Simulation summary

Co3Ir (R-3m) was studied in r2SCAN, where its maximum magnetic moment on an individual atom equals 2.03 μ_B, its magnetic polarization J equals 0.00 T, its absolute value of the spin polarization at E_F equals 0.00 % and its energy change from FM to the most stable non-FM ordering equals -6 meV per magnetic atom.
Within r2SCAN, a (110)-oriented surface of nickel(II) sulfide (NiS) (P4₂/m) (spin-restricted) is found to have a surface energy γ of 0.97 J/m^2.
Within PBEsol, zinc orthoarsenite (Zn₃As₂O₆) (Pbam) is found to have a mean atomic volume of 15.7 Å^3/atom. In the lab, it shows a volume of 15.58 Å³/atom (diffraction).
Within r2SCAN, Ag₇CuAl₇BTe₁₆(121̄) (P2) is found to have a surface energy γ of 0.30 J/m^2.
In₃₂Sn₈GeS₃₁ (P1) was studied in HSEsol, where its computed E_g^dir equals 1.28 eV and its crystallographic density D_x equals 5.02 g/cc.
Within r2SCAN+rVV10, Na₃Ba₂Ir₆B₆ (I4/mmm) is found to have a crystallographic density D_x of 8.12 g/cc, an energy relative to competing phases of 42 meV/atom, a cohesive energy per atom of 5.78 eV atom⁻¹ and a density of states at the Fermi energy of 0.24 per eV per atom.
BaSr11Fe8O24 (C2/m) was studied in r2SCAN, where its maximum magnetic moment on an individual atom equals 3.57 μ_B, its magnetic polarization J equals 0.00 T and its energy change from FM to the most stable non-FM ordering equals -257 meV per magnetic atom.
Within r2SCAN, a (120)-oriented surface of tetravanadium heptoxide (V₄O₇) (P1̄) is found to have a surface energy γ of 1.03 J/m^2.
CdGa₇Al₇PbAs₁₆ (C2) was studied in HSE06, where its mean atomic volume equals 23.7 Å^3/atom.
Within r2SCAN+rVV10, a neutral Te vacancy defect (Vac_Te) in MgInAsTe (Pca2₁) (Te-rich chemical potentials) is found to have a formation energy of 3.38 eV.
Within r2SCAN, Er4Mg7Ge6 (C2/m) is found to have a mean atomic volume of 21.3 Å^3/atom.
Within r2SCAN, the (001) surface of Co10Ge3Si7 (P21) (remark: on (001), O next to Ge, H to Co) is found to have a r2SCAN activation energy for H₂O dissociation from the gas phase of 0.84 eV, a DFT-r2SCAN reaction barrier for H₂O dissociation from the adsorbed molecular precursor of 1.05 eV, an E_TS(H₂O dissociation, r²SCAN) of 0.84 eV and an energy of dissociatively adsorbed H₂O with adjacent fragments, using the r²SCAN functional of 0.03 eV.
YCu₂ScTe₂Se₂ (P3m1) was studied in HSE06, where its mean atomic volume equals 25.3 Å^3/atom.
Within r2SCAN, ErBeAl (P6₃mc) is found to have a modulus of rigidity of 71 GPa and an elastic modulus of 166 GPa.
Within r2SCAN+rVV10, KAu2Sb2 (P4/nmm) is found to have a ΔH_f of -0.29 eV atom⁻¹.
Sr₇PtSn₈O₂₄ (P4mm) (compare: mixture) was studied in RPBE against the same mixture relaxed again, where its RPBE energy relative to the mixture of competing phases equals 52 meV/atom.
Within derived from HSE06, and from the study of self-trapping (r2SCAN, with the carrier's self-interaction removed), with any spin-orbit correction, Cs₂TiGeO₅ (R3) is found to have a computed bandgap with any SOC correction, minus the depth of the electron polaron level of 3.21 eV.
Within r2SCAN+D4, BiCu₂SbS₄ (Pmn2₁) is found to have a magnetization M of 0.00 Bohr magnetons per atom.
Within r2SCAN+rVV10, Hf₁₆Ta₂CdGa₄C₁₂Bi₄ (P3̄m1) is found to have a ΔH_f of -0.85 eV atom⁻¹.
MnAl₂ (C2/c) (spin-restricted) was studied in r2SCAN, where its ΔH_f equals -0.04 eV atom⁻¹.
CsCl-type MgRh(210) (Pm3̄m) was studied in r2SCAN, where its surface energy γ equals 1.86 J/m^2.
Within r2SCANh, ordered Ga₁.₈₇₅Al₀.₁₂₅Sn₀.₈₇₅Si₀.₁₂₅O₅ (Pm) is found to have a computed energy band gap of 3.96 eV.
Within r2SCAN, a neutral N vacancy defect (Vac_N) in yttrium nitride (YN) (P6₃/mmc) (N-rich chemical potentials) is found to have a formation energy of 3.80 eV.
Within r2SCAN, Sr₁₅GeO₁₆ (R3m) is found to have a modulus of rigidity of 51 GPa and an elastic modulus of 127 GPa.